barium copper tin selenide (BaCu$_{2}$SnSe$_{4}$) [Ama2] by HSE06+D3 → volume 25.1 Å³/atom; vs experiment: volume 26.37 Å³/atom (298 K, diffraction)